Simulation summary

HSE predicts that cubic hafnium(IV) nitride (under biaxial strain of +3% in the (110) plane, other dimensions fixed) has a theoretical E_gap of 2.0 eV. In the lab, unstrained Hf3N4 (I-43d) shows a band gap of 1.8 eV (at an unstated temperature, by x-ray absorption and emission).